We ran HSE06@PBE on HfZrSe4 (P-4m2) and found that its calculated minimum direct energy gap is 1.252 eV.

When AlFeBi2O6 (#148) (-1% isotropic strain within the (0001) plane) is calculated with PBE, the volume per atom is 11.8 Å^3/atom.

We ran r2SCAN+D3(BJ) on P-aurous bromide (-1.2% isotropic strain within the (001) plane) and found that its volume per atom is 27.2 Å^3/atom. Experimentally, unstrained AuBr (P42/ncm) has a volume of 28.02 Å³/atom (diffraction).

When Al2PSb (#160) (at 4 GPa) is calculated with HSE06, the calculated bandgap energy is 0.96 eV.

We ran PBE on Zr5TiN6 (#12) and found that its volume per atom is 11.8 Å^3/atom.

When NbTaO5 (#25) (+1% isotropic strain within the (100) plane) is calculated with SevenNet-0 (machine-learned potential), the E(ε) − E(0) is 2.233 meV per atom and the mean in-plane stress (negative in compression) is 2.433 GPa.

We ran PET-OMat-S (machine-learned potential) on Al2RhCo (#123) and found that its lowest optical-branch frequency at the BZ center (negative for an imaginary mode) is 163.9 cm⁻¹.

When Ti2TaZrSi4 (#47) (-3.6% isotropic strain within the (100) plane) is calculated with PET-OMAD-S (machine-learned potential), the volume per atom is 14.9 Å^3/atom.